crystal & space group & system & theory & result & experiment \\
\hline
hexagonal zinc telluride & P6₃mc, no. 186 & - & r2SCAN & volume per atom 28.6 A^3/atom & volume 27.59 Å³/atom (diffraction) \\
zinc-blende SiSn & - & [111] axis strained uniaxially by -1% & GW (G0W0@PBE) & calculated smallest valence-to-conduction band gap at the same k-point 0.924 eV & - \\